DFT results

Crystal  Symmetry  System  Theory  Remark  Result  lab value
NaLiCdSe2  P3m1  -  r2SCAN, of the electrons alone, at long wavelengths  -  optical refractive index 2.250; double refraction 0.049  -
Tl₂HgSiSe₄  I-42m  -  r2SCAN, of the electrons alone  -  double refraction 0.191; optical refractive index 2.940  -
Rb2GeF6  P-3m1  -  r2SCAN+rVV10  -  atomic volume 15.1 A^3/atom  volume = 15.61 Å³/atom (diffraction)
thallium hexafluoroaluminate  Fm-3m  -  r2SCAN, of the electrons alone, at long wavelengths  -  optical refractive index 1.760; double refraction 0.000  -
KMgAs  P4/nmm  -  r2SCAN  -  κL along c at 300 K (r2SCAN-BTE) 1.88 W/mK  -
CsAg₂TaSe₄  Ama2  -  r2SCAN+rVV10  -  bulk modulus B 19 GPa  -
Heusler ScPd₂Al  -  -  PBEsol, Reuss's bound at 300 K  -  Reuss-averaged bulk modulus at 300 K (PBEsol) 138 GPa  -
KSbSe₂  C2/c  -  r2SCAN+rVV10  -  DOS effective mass of electrons mde 1.05 m0; electron effective mass in the lightest direction 0.33 m0; m*e along the heaviest axis 2.83 m0; interband spacing to the next-higher band at the electron band edge 0.16 eV; hole density-of-states effective mass 1.03 m0; hole effective mass in the lightest direction 0.71 m0  -
lithium metaplumbate  C2/c  -  HSE06  -  low-frequency dielectric constant 32.6  -
KLiS  P4/nmm  -  Boltzmann equation in r2SCAN  -  avg. lattice thermal conductivity (LTC) at 300 K with the r2SCAN meta-GGA 3.34 W/mK  -
LiMgSb  F-43m  (111) facet  r2SCAN+rVV10  may be polar  surface energy σ 0.65 J/m2  -
AcH2  Fm-3m  -  linear response in r2SCAN  -  electron-phonon coupling parameter λel-ph 0.26  -
A15 Nb₃Ga  -  -  r2SCAN  -  atomic volume 17.2 A^3/atom  volume = 17.21 Å³/atom (diffraction)
Ba₂SbCl  R-3m  -  r2SCAN+rVV10  -  atomic volume 38.9 A^3/atom  -
elpasolite Cs₂NaLuCl₆  -  -  PBEsol  -  magnetization M 0.00 μB/atom  -
L12 hafnium trialuminide  -  -  PET-OMAD, Reuss's bound at 300 K (on a structure that the potential relaxed and DFT didn't)  -  bulk modulus in the Reuss approximation at 300 K computed with a machine-learned force field 87 GPa  -